When Ru2Cu (R32) is calculated with DFT-r2SCAN, the volume per atom is 13.0 Å3/atom. When ZnCdHg₂SeTe₃ (Pmm2) is calculated with DFT-HSE06 (remark: without LO-TO splitting), the ω_max(Γ) is 175 1/cm. We ran DFT-PBEsol on GaIn₄As₃Sb₂ (R3m) and found that its volume per atom is 29.5 Å3/atom. When Pb4AsSbBr2 (P2/m) is calculated with DFT-PBEsol, the volume per atom is 31.1 Å3/atom. When BaMg4O5 (C2/m) is calculated with DFT-r2SCAN, the crystal density is 4.264 g/cm^3, the average nearest-neighbour interatomic distance is 2.106 Å, the lattice parameter a is 10.05 Å, the b is 3.077 Å, the lattice parameter c is 8.622 Å and the cell angle beta (conventional cell) is 113.2 degrees. When ZrSeH2 (R3m) is calculated with DFT-r2SCAN (remark: doubtful), the conduction-band effective mass is 0.36 m_e. We ran DFT-r2SCAN on HgSnSTe (C2/m) (on the lattice of PbSnSTe) and found that its lowest zone-center optical phonon frequency (negative if imaginary) is -42.42 1/cm. When Ti₂Si₅C₇ (R3m) is calculated with DFT-r2SCAN, the lowest zone-center optical phonon frequency (negative if imaginary) is 58.23 1/cm. We ran DFT-r2SCAN on BaLu₂Se₄ (Fd-3m) and found that its lowest zone-center optical phonon frequency (negative if imaginary) is 45.07 1/cm, its relative permittivity εr (electronic contribution, averaged over directions) is 5.227, its directionally averaged long-wavelength refractive index is 2.286 and its ne − no is 0.000. When LaFBrI (R3m) is calculated with r²SCAN+rVV10 (remark: doubtful), the mh* (harmonic average over directions) is 0.922 m_e. We ran DFT-PBEsol on Au₂ZnSiS₂Te₂ (C2) (remark: without LO-TO splitting) and found that its ω_max(Γ) is 528 1/cm. When SrTiPt₂In (I-4m2) is calculated with DFT-r2SCAN, the crystal density is 9.814 g/cm^3, the average nearest-neighbour interatomic distance is 2.791 Å, the lattice parameter a is 4.291 Å, the lattice parameter c is 11.77 Å and the avg. NN distance at the In site (4 neighbors) is 2.693 Å. When WPt (Pmma) is calculated with PET-OMAD-S (machine-learned potential), the compression modulus is 307 GPa. When Co₂PdSi₂ (P4/mbm) is calculated with PBEsol+DMFT, the largest persistent d-electron local moment in the paramagnet is 0.115 μ_B, the largest instantaneous d-shell moment m_inst is 1.326 μ_B and the quasiparticle mass enhancement factor m*/mb is 1.285. We ran DFT (LDA) on In₇PAs₅Sb (R3m) (remark: doubtful: it includes the strain energy of another functional's geometry) and found that its formation enthalpy is -0.17 eV per atom. We ran DFT-PBEsol on Ir₂RhCu (I-4m2) and found that its density of states within about 0.2 eV of the Fermi energy is 1.009 states/eV per atom, its mean Fermi velocity ⟨vF⟩ is 3.719 10⁵ m/s, its polycrystalline shear modulus in the Voigt-Reuss-Hill approximation is 140.8 GPa, its Hill-averaged Young's modulus is 366.4 GPa, its elastic constant C11 is 434.2 GPa and its elastic constant C12 is 242.9 GPa. When Ti5Ir (Cmmm) is calculated with PET-OMat-S (machine-learned potential), the formation enthalpy is -0.34 eV per atom. We ran HSEsol on ZrNiAgAl (P-6m2) and found that its density of states within about 0.2 eV of the Fermi energy is 0.428 states/eV per atom. We ran N12 on Hf₂RuTiO₈ (Cmmm) and found that its volume per atom is 11.3 Å3/atom. When AlB4N3P2 (R3m) (-2% biaxial strain in the (0001) plane) is calculated with vdW-DF-cx (remark: doubtful: the gap is so narrow that the bands may be crossed or inverted), the theoretical direct band gap is 1.356 eV. We ran PET-OMAD-S (machine-learned potential) on NaCl-type gallium mononitride (remark: without LO-TO splitting) and found that its ω_max(Γ) is 263 1/cm. Experimentally, GaN (F-43m) has a highest zone-centre phonon of 552 cm⁻¹. We ran DFT-HSE06 on Pb₃Sn₂S₅ (R-3m) and found that its volume per atom is 25.8 Å3/atom. We ran DFT-PBEsol on Zr₂PdSb₃ (P-4m2) (+1.5% biaxial strain in the (001) plane) and found that its volume per atom is 22.1 Å3/atom. When CdBe₃S₃Se (Pmm2) (+3% uniaxial strain along [100], other dimensions held) is calculated with DFT-PBEsol, the lowest zone-center optical phonon frequency (negative if imaginary) is 68.17 1/cm.